C₁₃H₁₁Br₂N₂Sb in Cm, +1.6% (001) biaxial strain, out-of-plane dimension fixed
functional: BEEF-vdW
calculated band-gap energy: 2.00 eV

NbCu₈ in I4/mmm
functional: r2SCAN
calculated band-gap energy: 0.00 eV

C₁₈H₄F₄N₄Te₄ in P1̄
functional: r2SCAN+D4
calculated band-gap energy: 1.29 eV

ZrCoPtAl in F4̄3m
functional: BLYP
calculated band-gap energy: 0.00 eV

IrRh7 in Fm-3m
functional: HSE06
calculated band-gap energy: 0.00 eV

AlB₄N₅ in I4̄m2, -0.5% equibiaxial strain in (100)
functional: RS-DDH
calculated band-gap energy: 5.30 eV

HfZr₄Zn₅ in P4/mmm, -1.6% [100] uniaxial strain
functional: HSE06
calculated band-gap energy: 0.00 eV

MnRhNiIn in Pmmm
functional: WC
calculated band-gap energy: 0.00 eV

NiCu₅ in Cmmm
functional: r2SCAN
calculated band-gap energy: 0.00 eV

RaAs₂O₆ in P3̄1m, +2.4% [11̄00] uniaxial strain
functional: HSE06
calculated band-gap energy: 4.99 eV

Fe₂Rh₈Zn₂SnPb₃ in I4/mmm, -1.6% [001] uniaxial strain
functional: HSE12s
calculated band-gap energy: 0.00 eV

NiAg₄ in I4/mmm
functional: PBEsol
calculated band-gap energy: 0.00 eV

FeV₂S₆ in C2/m, +2% [010] uniaxial strain
functional: LDA
calculated band-gap energy: 0.00 eV

MnGa2Se4 in I-4
functional: N12
calculated band-gap energy: 0.47 eV
measured: band gap 2.5 eV (single crystal, 298 K, optical absorption edge)

Sn₃Br₄I₂ in P3̄m1, +2% equibiaxial strain in (0001)
functional: ωB97X
calculated band-gap energy: 6.54 eV

Mg₂Au₃Ag₄ in C2/m
functional: HSE06
calculated band-gap energy: 0.00 eV